DFT results

With GFN1-xTB (tight binding), we obtain for Al4SbP3 (P-43m) a Voigt–Reuss–Hill shear modulus of 31.15 GPa, an E_VRH of 81.75 GPa, a c11 of 100.5 GPa, a c12 of 58.57 GPa, a c44 of 40.63 GPa and a Voigt-Reuss-Hill Poisson ratio ν_VRH of 0.312.
With PBE, we obtain for In6S7 (P21/m) (remark: doubtful: it includes the strain energy of another functional's geometry) a formation energy per atom of -0.5 eV per atom.
With LDA, we obtain for N2SiZn (P21/c) (pressurized to 5 GPa) a cell volume per atom of 10 Å³/atom.
With PBE+D3(BJ), we obtain for BrNZr (Pmmn) (using the ZrNI cell parameters) a bulk modulus B0 of 18 GPa.
With MACE-MPA-0 (machine-learned potential), we obtain for HfS8Zr3 (R-3m) a bulk modulus B0 of 84 GPa.
Calculations on Cu (+2.4% strain along [111], no Poisson relaxation) with GFN1-xTB (tight binding) yield a strain energy Es of 2.027 meV atom⁻¹ and a uniaxial stress σ (positive in tension) of 2.039 GPa.
Calculations on a two-dimensional crystal of S4SnZr with HSE06 yield a computed energy gap of 1.2 eV.
With GFN1-xTB (tight binding), we obtain for Al4As3P (Amm2) (biaxially strained by +0.75% in the (001) plane) a cell volume per atom of 22 Å³/atom.
With MACE-MPA-0 (machine-learned potential), we obtain for ClNa2O8P (P3) (-1.5% uniaxial strain parallel to [0001]) a strain energy Es of -0.184 meV atom⁻¹ and a uniaxial stress σ (positive in tension) of -0.292 GPa.
Calculations on a two-dimensional crystal of GeSb2Se2Te2 with HSEsol (remark: doubtful) yield an electron affinity χ of 3.9 eV.
With r2SCAN+rVV10, we obtain for MoS2Se2W (P-6m2) a reciprocal of the direction-averaged inverse hole effective mass of 0.711 mₑ.
Calculations on ScAl3C3 (P63/mmc) (-1% uniaxial strain along [0001]) with r²SCAN yield a cell volume per atom of 11 Å³/atom. When unstrained ScAl3C3 (P63/mmc) is measured, the volume is 11.68 Å³/atom (diffraction).
With PBEsol, we obtain for B1 PbTe (remark: doubtful) a cell volume per atom of 33 Å³/atom. Experiment gives it a volume of 29.18 Å³/atom (diffraction).
Calculations on PtS2Se2Ti (P2/m) (using the SnPtS2Se2 cell parameters) with PBE yield a computed energy gap of 0.0 eV.
With PBEsol, we obtain for cubic HfO3Sr (Pm-3m) a ρ of 7.607 g cm⁻³, an average distance from each atom to its closest neighbor of 2.216 Å, a length of lattice vector a of 4.093 Å and a mean distance between the hafnium site and the 6 closest atoms of 2.046 Å. Measurements on it find a = 4.08 Å (E2_1 (perovskite type), listed as cubic, diffraction). Measurements on HfO3Sr (orthorhombic perovskite, Pnma) find a density of 7.6 g/cm³.
Calculations on hexagonal GeSb2Te4 with r2SCAN+rVV10 yield a reciprocal of the direction-averaged inverse hole effective mass of 0.086 mₑ.
Calculations on Al2Ga3InN6 (P-4m2) with revPBE+D3 (remark: doubtful) yield a reciprocal of the direction-averaged inverse hole effective mass of 0.510 mₑ.
With PET-OMAD-S (machine-learned potential), we obtain for NbSi3V4 (I4/mcm) (biaxially strained by +3.6% in the (001) plane) a cell volume per atom of 14 Å³/atom.
With r²SCAN, we obtain for NbWAl6 (Cmmm) a cell volume per atom of 15 Å³/atom.
With PBEsol, we obtain for GaN3ScY (Cmmm) a me* of 0.23 mₑ.
Calculations on CNbPbSn (P3m1) with PBE yield a cell volume per atom of 22 Å³/atom.
With HSEsol, we obtain for Ge6HfSi5 (P3m1) a computed direct gap Eg,dir of 0.988 eV.
Calculations on GeSb2Se4 (R3m) with LDA yield a cell volume per atom of 24 Å³/atom.
With PBE, we obtain for monteponite (CdO) (+0.8% uniaxial strain parallel to [110]) a ρ of 7.777 g cm⁻³, an average distance from each atom to its closest neighbor of 2.384 Å, a distance from oxygen to the closest atom in its first coordination shell of 2.384 Å, a longest O–neighbour distance in the first coordination sphere of 2.398 Å and an average strain perpendicular to the loading direction of -0.271 %. As measured, unstrained CdO (halite type, Fm-3m) has a density of 8.21 g/cm³.
Calculations on CdHgTe2 (P-6m2) (initial structure: P-6m2) with PBEsol yield a cell volume per atom of 33 Å³/atom.
With MS2, we obtain for SrRuO3 (I4/mcm) (remark: doubtful: it includes the strain energy of another functional's geometry) a formation energy per atom of -2.0 eV per atom.
With PBE+U, we obtain for CrCsO8Sn3 (Cm) a length of lattice vector a of 14.97 Å, a b-axis length of 3.237 Å, a c lattice constant of 10.62 Å and a conventional unit cell angle β of 134.5 degrees.
Calculations on Pd (pressurized to 6 GPa) with r²SCAN yield a length of lattice vector a of 3.873 Å, a ρ of 12.17 g cm⁻³, an average distance from each atom to its closest neighbor of 2.739 Å, a distance from palladium to the closest atom in its first coordination shell of 2.739 Å, a longest Pd–neighbour distance in the first coordination sphere of 2.739 Å and a volumetric strain of -2.913 %. As measured, Pd (Fm-3m) at ambient pressure has a density of 12.02 g/cm³ (wrought metal). As measured, Pd (fcc, Fm-3m) at ambient pressure has a = 3.89 Å.
Calculations on Au3Pd (I4/mmm) (+1.5% uniaxial strain parallel to [001]) with r²SCAN yield a length of lattice vector a of 4.098 Å, a c lattice constant of 8.045 Å, a ρ of 17.14 g cm⁻³, an average distance from each atom to its closest neighbor of 2.871 Å, a distance from palladium to the closest atom in its first coordination shell of 2.871 Å and a longest Pd–neighbour distance in the first coordination sphere of 2.898 Å.
Calculations on TiO2 (P3221) (+1.6% biaxial strain in the (0001) plane) with PW91 (remark: without LO-TO splitting) yield a top zone-centre optical mode of 956 1/cm. Experimentally, unstrained TiO2 (P42/mnm) has a highest zone-centre phonon of 828 cm⁻¹ (300 K, polarised Raman).
Calculations on Ni2GeSi (Pmc21) (-1.2% biaxial strain in the (001) plane) with PBEsol yield an average DOS within approximately ±0.2 eV of the Fermi level of 0.274 states/eV per atom, a strain energy Es of 2.468 meV atom⁻¹ and an average in-plane stress (tensile positive) of -2.286 GPa.
Calculations on AlBNSb (P-6m2) with rVV10 (remark: doubtful: it relaxed to a cell whose proportions differ from the given one's by over 8%) yield a lowest ω_opt(Γ) (< 0 if imaginary) of -217.3 1/cm.